orthorhombic CsPbCl3 (space group Pnma), Al substituting for Pb, 25% Al by HSE06 (remark: doubtful: the k-mesh, or the interpolation on it, may be too coarse) → calculated widest gap near the Fermi level 2.548 eV, net spin moment of the cell 0.000 μB, largest spin moment on one atom 0.000 μB
Cd3MgTe4 (space group #25) by DD-r²SCANH → calculated widest gap near the Fermi level 2.363 eV, calculated gap between filled and empty levels 2.363 eV
hafnium germanate (space group #125), neutral O vacancy, simulation box of 48 atoms by B1WC → calculated widest gap near the Fermi level 4.059 eV, calculated gap between filled and empty levels 4.059 eV
Br6Fr2ScTl (space group #225) by HSE06 → calculated widest gap near the Fermi level 4.112 eV, calculated gap between filled and empty levels 4.112 eV
AsGaIn2P2 (space group #119), Sn-for-Ga substitution, 1 out of 5 by HSE06 → calculated widest gap near the Fermi level 0.876 eV, calculated gap between filled and empty levels 0.000 eV
BaMnP2S8 (space group P-3) by HSE06 (remark: doubtful: the result may have an error that comes from the set-up or the analysis) → calculated widest gap near the Fermi level 1.032 eV
Y2OS2 (space group P21/c), I substituting for S (5-fold site), 1 in 16 by optPBE-vdW → calculated widest gap near the Fermi level 2.421 eV, calculated gap between filled and empty levels 0.000 eV
aluminum tetraoxycarbide (space group #36), Br-for-C substitution, 1 out of 6 by PBEsol+D3(BJ) → calculated widest gap near the Fermi level 1.825 eV, calculated gap between filled and empty levels 0.894 eV
ScZn2SbO6 (space group R3), Bi substituting for Sb, 1 in 4 by mTASK → calculated widest gap near the Fermi level 2.864 eV, calculated gap between filled and empty levels 2.864 eV
chalcopyrite silver indium telluride, Be-for-In substitution, 1 out of 8 by HSE06 → calculated widest gap near the Fermi level 1.116 eV, calculated gap between filled and empty levels 0.000 eV [observed: undoped AgInTe2 (chalcopyrite, I-42d): band gap = 0.96 eV]
rhombohedral potassium niobate, Pb-for-Nb substitution, 1 out of 7 by HSE06 → calculated widest gap near the Fermi level 3.563 eV, calculated gap between filled and empty levels 0.000 eV, net spin moment of the cell 0.999 μB, largest spin moment on one atom 0.097 μB
Ag3NbS2Se2 (space group #35), Sb-for-Nb substitution, 1 out of 4 by DD-r²SCANH → calculated widest gap near the Fermi level 2.606 eV, calculated gap between filled and empty levels 2.606 eV
CdMgO4Zn2 (space group #10) by HSE06 → calculated widest gap near the Fermi level 2.268 eV, calculated gap between filled and empty levels 2.268 eV
O6RuSrTe (space group #149) by HSE12 → calculated widest gap near the Fermi level 2.546 eV, calculated gap between filled and empty levels 2.546 eV, largest spin moment on one atom 1.366 μB
La2FeAlO6 (space group R-3), neutral La-on-Fe antisite, 40-atom cell by HSE06 (remark: not the ground state) → calculated widest gap near the Fermi level 3.324 eV, calculated gap between filled and empty levels 3.324 eV, net spin moment of the cell 3 μB, largest spin moment on one atom 1.030 μB
S3SeZn4 (space group #8), I-for-S substitution (site 1 of 6), 1 out of 12 by HLE16 (remark: doubtful: the cell, or its vacuum, may be too small for this result) → calculated widest gap near the Fermi level 2.207 eV
InS3YZn (space group #63), neutral Zn antisite on the In site, simulation box of 36 atoms by HISS → calculated widest gap near the Fermi level 1.495 eV, calculated gap between filled and empty levels 1.495 eV, net spin moment of the cell 1 μB, largest spin moment on one atom 0.485 μB
calcite calcium carbonate (space group #167) by SCAN → calculated widest gap near the Fermi level 5.712 eV, calculated gap between filled and empty levels 5.712 eV
LaAlB2O6 (space group R-3) by HSEsol → calculated widest gap near the Fermi level 7.125 eV, calculated gap between filled and empty levels 7.125 eV
Cu2HgSiSe4 (space group Pmn21) by M05-2X → calculated widest gap near the Fermi level 3.673 eV, calculated gap between filled and empty levels 3.673 eV
Ca4IrO6 (space group R-3c), Cd substituting for Ir, 1 in 4 by HSE06 → calculated widest gap near the Fermi level 1.850 eV, calculated gap between filled and empty levels 0.278 eV, net spin moment of the cell 5 μB, largest spin moment on one atom 1.202 μB
AsCa3P2 (space group #189) by HSE06 → calculated widest gap near the Fermi level 0.930 eV, calculated gap between filled and empty levels 0.930 eV
AcBiK2Se4 (space group #10), Sr-for-Ac substitution, 1 out of 4 by HSE06 → calculated widest gap near the Fermi level 2.212 eV, calculated gap between filled and empty levels 0.000 eV
Pb5S6Sn (space group #12) by N12 → calculated widest gap near the Fermi level 0.426 eV, calculated gap between filled and empty levels 0.426 eV
KNa2O4V (space group #121), Ba-for-Na substitution, 1 out of 8 by PBEsol → calculated widest gap near the Fermi level 3.835 eV, calculated gap between filled and empty levels 0.000 eV
Hf5S7Se3, Br-for-S substitution (site 6 of 7) in a sheet, 1 out of 14 by HSE06 → calculated widest gap near the Fermi level 1.533 eV, calculated gap between filled and empty levels 0.000 eV
Cs2GaLi3O4 (space group #72) by PBEsol → calculated widest gap near the Fermi level 3.918 eV, calculated gap between filled and empty levels 3.918 eV
ilmenite-type MgGeO3 (space group R-3), S substituting for O, 4.17% S by HSE06 → calculated widest gap near the Fermi level 4.731 eV, calculated gap between filled and empty levels 4.731 eV [observed: undoped MgGeO3 (Pbca): optical gap = 5.68 eV (polycrystal, 295 K, diffuse reflectance)]
F6GaIn2Na (space group #225), neutral Ga antisite on the Na site, simulation box of 40 atoms by r²SCANh → calculated widest gap near the Fermi level 3.249 eV, calculated gap between filled and empty levels 3.249 eV
Ge6Se3SnTe4 (space group #8), neutral interstitial H, simulation box of 56 atoms by HSE06 → calculated widest gap near the Fermi level 0.711 eV, calculated gap between filled and empty levels 0.000 eV
RbSc5Te8 (space group #12), neutral Te vacancy (site 1 of 4), simulation box of 28 atoms by HSE06 (remark: doubtful: the k-mesh, or the interpolation on it, may be too coarse) → calculated widest gap near the Fermi level 0.741 eV, net spin moment of the cell 2 μB, largest spin moment on one atom 0.201 μB
cadmium pyrophosphate (space group #2), neutral P vacancy (site 1 of 2), simulation box of 44 atoms by HSE06 → calculated widest gap near the Fermi level 3.064 eV, calculated gap between filled and empty levels 3.064 eV, net spin moment of the cell 1 μB, largest spin moment on one atom 0.341 μB